Calculated properties

crystal, space group, case, method, result, expt.
D022 titanium trialuminide, -, -, DFT (PBEsol), formation energy per atom -0.4 eV/atom, formation enthalpy = -34 kcal/mol
ScPt2, Fd-3m, on the lattice of ScNi2, DFT-LDA, electronic density of states near the Fermi level (within about 0.2 eV) 0.740 states/eV per atom, -
2H-silicon carbide, -, at 6 gigapascals, PET-MAD-S 1.6+D3(BJ) (machine-learned potential), lowest zone-center optical phonon frequency (negative if imaginary) 261.0 1/cm; average lattice thermal conductivity at 300 K 610.6 W/m·K; κL perpendicular to c at 300 K 648.0 W/m·K; κL along the c axis at 300 K 536.0 W/m·K; direction-averaged lattice contribution to the thermal conductivity at 300 K with every element isotopically pure 683.7 W/m·K, "SiC (4H, P63mc): thermal conductivity = 4.8 W/(cm K) (single crystal, 5e+15 carriers per cm³, in the basal plane, 298 K, n-type, steady-state temperature difference); SiC (4H, P63mc) at ambient pressure: thermal conductivity = 4.9 W/(cm K) (300 K), thermal conductivity = 345 W/(m K) (single crystal, along c, 300 K, semi-insulating)"
Cu2Pt, I4/mmm, -, DFT (PBE), electronic density of states near the Fermi level (within about 0.2 eV) 0.369 states/eV per atom; average Fermi velocity 7.875 10⁵ m/s, -
CaRh2P2, I4/mmm, -, DFT (PBEsol), "electronic density of states near the Fermi level (within about 0.2 eV) 0.566 states/eV per atom; directionally averaged bare plasma frequency 3.039 eV; free-carrier plasma energy in the ab plane 2.488 eV; intraband plasma frequency ωp (E ∥ c) 3.914 eV; bulk resistivity × MFP, directional mean 20.08 10⁻¹⁶ Ω m²; product of resistivity and electron mean free path in the ab plane 28.41 10⁻¹⁶ Ω m²", -
L12 Pd3La, -, -, r2SCAN meta-GGA, "electronic density of states near the Fermi level (within about 0.2 eV) 0.226 states/eV per atom; directionally averaged bare plasma frequency 4.620 eV; bulk resistivity × MFP, directional mean 18.97 10⁻¹⁶ Ω m²", -
CaBe2P2, P-3m1, -, DFT (PBEsol), formation energy per atom -0.8 eV/atom, -
GeSiC2, P-6m2, [11-20]–[0001] shear strain: +0.75%, PBEsol on HSE06 bands with spin–orbit coupling, orientation-averaged electron mobility at 300 K 158.6 cm2/V·s; hole mobility μh at 300 K (averaged over directions) 51.32 cm2/V·s, -
zinc-blende ZnSe, F-43m, -, DFT (PBE), average volume per atom 24 Å³/atom, volume = 22.55 Å³/atom (diffraction)
Mg2SiO4, Fd-3m, -, vdW-DF-C09, electron effective mass 0.37 m_e, -
ruthenium metal, -, at 1.5 gigapascals, DFT (PBEsol), c13 197.7 GPa; c33 714.9 GPa; c44 208.9 GPa; Poisson's ratio (Hill) 0.246; polycrystalline longitudinal elastic wave velocity vl 7.146 km s⁻¹; polycrystalline shear wave velocity 4.146 km s⁻¹, "Ru (P63/mmc) at ambient pressure: C44 = 189.1 GPa, longitudinal speed of sound = 6728 m/s (polycrystal, 293 K), transverse speed of sound = 3.93 km/s (single crystal, 295 K); Ru (hcp, P63/mmc) at ambient pressure: C13 = 168.2 GPa, Poisson's ratio = 0.25 (298 K, annealed); Ru (hexagonal, P63/mmc) at ambient pressure: C33 = 640.5 GPa (single crystal, 293 K, ultrasonic)"
baddeleyite titania, -, -, DFT (PBEsol), density 4.624 g/cc; average nearest-neighbor distance 1.914 angstrom; length of lattice vector a 4.784 angstrom; b lattice parameter 4.867 angstrom; lattice parameter c 5.004 angstrom; angle β between the conventional lattice vectors a and c 100.0 degrees, density = 4.72 g/cm³ (akaogiite)